Computed values

triclinic Ti5Se4S2Cl8 in P-1 by r2SCAN+rVV10 → ΔEf -1.6 eV/atom
MnS2 in Pnnm by hybrid DFT (HSE06) → calculated smallest direct band-gap energy Eg,dir 1.14 eV
rhombohedral BaTiO3 in R3m by hybrid DFT (HSE06) → calculated E_gap 3.8 eV; vs experiment: BaTiO3 (perovskite): band gap = 3.2 eV (approximate, undoped)
tetragonal V4TcAs4 in I4/m by DFT (r2SCAN) → modulus of elasticity in shear 83 GPa, Young's modulus 205 GPa
tetragonal BaMgGe in P4/nmm by DFT (PBE) → mean atomic volume 29 Å³ per atom; vs experiment: volume = 28.42 Å³/atom (diffraction)
tetragonal Cs2KYBr6 in P4_2/m by r2SCAN+rVV10 → ΔEf -2.1 eV/atom
monoclinic Rb3Pt2Sc3S10 in Cm by hybrid DFT (HSE06) → calculated E_gap 1.8 eV
tetragonal CsKAu2S4 in P4/m by hybrid DFT (HSE06) → calculated E_gap 2.0 eV
trigonal Al3SbTe6 in P31m by r2SCAN+rVV10 → calculated E_gap 1.3 eV
monoclinic Na2BeGeO4 in Pc by DFT (r2SCAN) → mean atomic volume 11 Å³ per atom
cubic Mg2CoH7 in Fm-3m, no spin by DFT (r2SCAN) → ΔEf -0.1 eV/atom
orthorhombic K3U4O13 in Cmcm by r2SCAN+U → maximum local magnetic moment 0.88 μ_B, spontaneous magnetization 0.04 T, energy of the lowest non-ferromagnetic order relative to the ferromagnetic state 372 meV per magnetic atom